Heusler Pd2MnAl (space group #225); r²SCAN; density 8.41 g/cm³; energy above competing phases 17 meV/atom; cohesive energy 4.47 eV/atom; states at Fermi level 0.41 per eV per atom
BiIn17Al6O36 (space group #1); r²SCAN; net magnetic moment 0.00 μB per atom
TbSe2 (terbium diselenide) (space group #129); r²SCAN; shear modulus 40 GPa; Young's modulus 103 GPa
ScTi16Fe15 (space group #225); r²SCAN; largest atomic moment 1.96 μB; magnetisation 0.13 T; size of the spin polarisation at Fermi level 14 %
Nb6Ni7 (space group R-3m), (01-12) surface; r²SCAN; surface energy 2.65 J/m²
MgP4 (magnesium tetraphosphide) (space group #14); r²SCAN+rVV10; net magnetic moment 0.00 μB per atom
monoclinic ZrO2 (space group P21/c); the Bethe-Salpeter equation (on r²SCAN's bands); binding energy of the lowest singlet exciton by the Bethe-Salpeter equation 0.562 eV; height of the first bright exciton above the lowest singlet 0.000 meV; separation of the lowest singlet from the first that isn't dark 0.000 meV; total oscillator strength of the first bright exciton 1.08 per nm³; best-polarised oscillator strength of the first bright exciton 3.2 per nm³; height of the lowest singlet exciton above the lowest triplet 44.0 meV
Bi4SeS2 (space group #166); r²SCAN+D4; shear modulus 16 GPa; Young's modulus 42 GPa
ordered CdSiAs1.5P0.5 (space group #5), interstitial hydrogen atom; r²SCAN, against HSE06's band edges; defect's donor level, below the conduction-band bottom 0.68 eV; defect's deepest level, from the nearer band edge 0.68 eV; defect's acceptor level, above the valence-band top 1.04 eV; formation energy of interstitial H⁺ at the valence-band top 0.73 eV
Pd6AgHg5(001) surface (space group #10); RPBE (remark: on (001), next to Pd); barrier to splitting gaseous H2S in RPBE 0.32 eV; barrier to splitting adsorbed H2S in RPBE 0.43 eV; transition-state energy for splitting H2S in RPBE 0.321 eV; energy of H2S's fragments side by side in RPBE -0.05 eV
CdIn4Sb4S (space group #160); HSE; calculated least direct gap 0.29 eV
Sr (space group Fm-3m); r²SCAN+rVV10; volume 56.2 Å³ per atom [lab value: volume 56.32 Å³/atom (diffraction)]
Lu7Nb8AlC16 (space group P-1), no spin; r²SCAN; formation energy -0.59 eV per atom
ZrNi3Si2(11-3) surface (space group #12), spin-unpolarized; r²SCAN; surface energy 1.98 J/m²
ordered Mg0.5Hg0.5SnP2 (space group #82); QSGW with the vertex; band gap by QSGW with the vertex 1.37 eV; least direct gap by QSGW with the vertex 1.37 eV
B1 indium(III) nitride; HSE; net magnetic moment 0.00 μB per atom
CeMoN2(111) surface (space group #62); r²SCAN; work function 2.90 eV
Hf2MoIn (space group #123); r²SCAN; shear modulus 61 GPa; Young's modulus 159 GPa
Cr3GaC2 (space group #194); GGA-PBEsol; formation energy -0.12 eV per atom
Mg4Ti5OsO16 (space group #1); r²SCAN; bulk modulus 139 GPa
YCuTe2 (space group #10); r²SCANh; volume 28.1 Å³ per atom
C2H2N6 (space group #14); an optimally tuned hybrid (PBE-based); calculated excess of the least direct gap over the band gap, by the optimally tuned hybrid 0.00 eV; tuned share of exact exchange at short range 47.4 %; spread of the Wannier function that it's tuned on 4.87 Å²
ErTi2Fe9(11-26) surface (space group #166); r²SCAN; surface energy 2.26 J/m²
Ca16Ge16PN31 (space group C2); r²SCANh; net magnetic moment 0.00 μB per atom